{"compound": "cubic Cu3InC", "space_group": "Pm-3m", "method": "SevenNet-l3i5 (machine-learned potential)", "remark": "without LO-TO splitting", "maximum zone-center phonon frequency (no LO-TO splitting) [cm^-1]": 601}
{"compound": "rock-salt GaTe", "space_group": "Fm-3m", "system": "-2% uniaxial strain along [111]", "method": "PET-OMat-S (machine-learned potential)", "volume [Å3/atom]": 26, "observed": "unstrained GaTe (C2/m): volume 29.94 Å³/atom (diffraction)"}
{"compound": "monoclinic YSc5C4", "space_group": "C2/m", "method": "HISS", "volume [Å3/atom]": 18}
{"compound": "cubic TiCrNiAl", "space_group": "F-43m", "system": "[001] axis strained uniaxially by +2.4%", "method": "HSE06", "volume [Å3/atom]": 14}
{"compound": "Y4CuIr3", "space_group": "Im-3m", "method": "PBEsol", "enthalpy of formation [eV per atom]": -0.7}
{"compound": "WPt2", "space_group": "I4/mmm", "method": "PBEsol", "lowest optical phonon frequency at Γ (imaginary shown as negative) [cm^-1]": 75.60}
{"compound": "orthorhombic CrAl", "space_group": "Cmcm", "method": "PET-OMat-S (machine-learned potential)", "remark": "without LO-TO splitting", "maximum zone-center phonon frequency (no LO-TO splitting) [cm^-1]": 425}
{"compound": "tetragonal ZrSnO4", "space_group": "I-4m2", "method": "r2SCAN", "volume [Å3/atom]": 14}
{"compound": "monoclinic Si4GeSn3", "space_group": "P2", "system": "[001] axis strained uniaxially by +2.4%", "method": "PET-MAD-S 1.6 (machine-learned potential)", "volume [Å3/atom]": 26}
{"compound": "BaLaZn2Sn2", "space_group": "P-3m1", "system": "on the lattice of BaSrZn2Sn2", "method": "vdW-DF3-opt2", "N(E) within ~0.2 eV of E_F [states/eV per atom]": 0.490}
{"compound": "GaAl3N2P2", "space_group": "P3m1", "method": "PBEsol", "bulk modulus K [GPa]": 114}
{"compound": "tetragonal SrNa2SiTe4", "space_group": "I-42m", "method": "HSE06", "calculated band gap [eV]": 1.9}
{"compound": "cubic CrRu2Zn", "space_group": "Fm-3m", "system": "at p = 10 GPa", "method": "HISS", "remark": "without LO-TO splitting", "maximum zone-center phonon frequency (no LO-TO splitting) [cm^-1]": 277}
{"compound": "rhombohedral Ga3AlAs2Sb2", "space_group": "R3m", "method": "HSE06", "calculated band gap [eV]": 0.3}
{"compound": "tetragonal Ti2CuSn", "space_group": "P4/mmm", "method": "PBEsol", "bulk modulus K [GPa]": 130}
{"compound": "FeB-type titanium monosilicide", "space_group": "Pnma", "system": "shear strain of +2.25% between the [100] and [010] directions", "method": "r2SCAN", "remark": "without LO-TO splitting", "maximum zone-center phonon frequency (no LO-TO splitting) [cm^-1]": 467}
{"compound": "ε-elemental iron", "method": "LDA", "remark": "without LO-TO splitting", "maximum zone-center phonon frequency (no LO-TO splitting) [cm^-1]": 351}
{"compound": "NiWO4", "space_group": "P2/c", "system": "+3% biaxial strain in the (100) plane, other dimensions held", "method": "SevenNet-l3i5 (machine-learned potential)", "remark": "not the ground state; without LO-TO splitting", "maximum zone-center phonon frequency (no LO-TO splitting) [cm^-1]": 820, "observed": "unstrained NiWO4 (monoclinic wolframite, P2/c): highest zone-centre phonon 892 cm⁻¹ (single crystal, 300 K, polarized Raman scattering)"}
{"compound": "trigonal W2CrS4Se2", "space_group": "P3m1", "method": "TASK", "hole effective mass m_h* harmonically averaged over directions [mₑ]": 1.053}
{"compound": "orthorhombic MgCd2ZnTe4", "space_group": "Pmm2", "method": "mTASK", "hole effective mass m_h* harmonically averaged over directions [mₑ]": 0.338}
{"compound": "rhombohedral Lu2AgC", "space_group": "R-3m", "method": "HSE06", "enthalpy of formation [eV per atom]": -0.3}
{"compound": "rhombohedral RbLi2YCl6", "space_group": "R-3", "system": "at p = 2 GPa", "method": "SG4", "lowest optical phonon frequency at Γ (imaginary shown as negative) [cm^-1]": 52.53, "average electronic part of the relative permittivity": 2.701, "zero-frequency electronic refractive index (directional average)": 1.643, "optical birefringence (extraordinary minus ordinary)": -0.101}
{"compound": "monoclinic Gd3GaO6", "space_group": "Cm", "method": "HSE06", "enthalpy of formation [eV per atom]": -3.0}
{"compound": "tetragonal Zr2As", "space_group": "I4/mmm", "system": "[001] axis strained uniaxially by +2%", "method": "PET-OMAD-S (machine-learned potential)", "volume [Å3/atom]": 19}